Computed values

compound  symmetry  case  functional  remark  calculated minimum vertical band gap [eV]  expt.
GeSb2Se4  -  sheet  HSE06@PBE  -  0.736  -
Ba3SrNb2O9  P63/mmc  -0.75% biaxial strain in the (0001) plane  HSE06@PBE  -  5.364  -
wurtzite CdS  P63mc  -2.4% biaxial strain in the (0001) plane  DFT-LDA  -  0.775  unstrained CdS (P63mc): band gap 2.4 eV (bulk)
C₅Si₄Sn  R3m  P = 12 GPa  PW91  -  2.546  -
CaSnO2  -  sheet  HSE06@PBE  -  2.744  -
cubic barium metatitanate  Pm3̄m  -  GW (G0W0 from PBE)  -  3.211  band gap 3.41 eV (thermal gap from high-temperature equilibrium conductivity (above 600 C), conductivity minimum vs PO2)
CdSSeZn  P3m1  -  HSE06 hybrid DFT  -  1.735  Cd0.5Zn0.5S0.5Se0.5 (wurtzite, P63mc): band gap 2.43 eV (film, 300 K, optical transmission)
titanium orthosilicate (TiSiO₄)  P3̄m1  P = 8 GPa  DFT-LDA  -  3.266  -
Ba2CaTi3O9  P4/mmm  -  DFT (PBEsol)  -  1.991  -
Ga₂In₃P₅  R3m  -0.75% [112̄0] uniaxial strain  DFT (PBE)  -  0.680  -
KS₂Y  R3̄m  constrained to the KBiS₂ lattice  HSE06@PBE  -  4.242  -
YAH (yttrium monoaluminate)  -  -  GW (G0W0 from PBE)  -  5.924  -
rock-salt SrTe  Fm-3m  -  HSE06@PBE  -  3.236  smallest direct gap 3.6 eV (optical spectroscopy)
Br₂CsISn  P4/mmm  -1% [110] uniaxial strain  DFT (PBEsol)  doubtful: the gap is so narrow that the bands may be crossed or inverted  0.050  unstrained Br2CsISn (alloy, Pm-3m): band gap 1.65 eV (optical absorption onset)
Sc2Ge2Te5  P-3m1  -1.6% biaxial strain in the (10-10) plane  HSE06 hybrid DFT  -  0.866  -
ScInN2  Pmmn  -  GW (G0W0 from PBE)  -  2.497  -